DFT results

r²SCAN run on K₃TlTiO₂F₄ (space group I4mm, #107) finished: ε_∞ (r2SCAN) = 3.36
r²SCAN run on GaTi₄Si₃Se₄ (space group P-42m, #111) finished: atomic volume = 16 Å³/atom
r²SCAN run on LiPt₃AlSi₅ (space group Imm2, #44) finished: mass density = 8.41 g/cc, E_coh per atom = 5.06 eV per atom, Fermi-level density of states = 0.223 per eV per atom
r²SCAN run on Zn₃Ga₆Ge₂SiAs₃P₉ (space group Cm, #8) finished: shallow-donor binding energy in the hydrogenic effective-mass approximation = 62.6 meV, effective donor Bohr radius a_D = 9.4 Å, static permittivity ε_s in the screened Coulomb potential of a point charge = 12.1
r2SCAN+rVV10 run on TiVO₄ (space group Pmma, #51) (remark: the magnetic order is undecided) finished: net magnetic moment μ = 0.2 μ_B/atom
r2SCAN+rVV10 run on CsKAgNbS4 (space group Fdd2) finished: calculated E_g (direct) = 2.50 eV
r²SCAN run on HfS (space group P6₃/mmc, #194) finished: net magnetic moment μ = 0.0 μ_B/atom
r²SCAN run on Y₄Rh₃Pt₉ (space group Pm-3m, #221), species: O2 finished: energy released on O₂ uptake = 9.53 eV per molecule, O₂ uptake by weight in the first reaction step = 1.0 %
r²SCAN run on CaSc₂O₄ (space group Pnma, #62) finished: compression modulus = 158 GPa
r2SCAN+rVV10 run on Bi₂Se₃ (space group C2/m, #12) finished: net magnetic moment μ = 0.0 μ_B/atom
r2SCANh run on Ba₁₂Mn₂₃BeP₂₄ (space group I222, #23) finished: mass density = 4.65 g/cc, energy above the convex hull of competing phases = 7 meV/atom
HSE06 run on CaLuAl₃O₇ (space group P-1, #2) finished: calculated E_g (direct) = 5.81 eV, mass density = 3.95 g/cc, energy above the convex hull of competing phases = 61 meV/atom
HSE06 run on CdZnGe₂As₄ (space group I-42m, #121) finished: mass density = 5.37 g/cc, energy above the convex hull of competing phases = 57 meV/atom
r²SCAN run on Cs₂PrTe₂I (space group P-3m1, #164) finished: atomic volume = 46 Å³/atom
r²SCAN run on lanarkite-type Pb₂MoO₅ finished: enthalpy of formation = -1.8 eV per atom [experiment: formation enthalpy -1274 kJ/mol (298.15 K, solution calorimetry)]
r²SCAN run on LiAc2AgO4 (space group P21) finished: atomic volume = 15 Å³/atom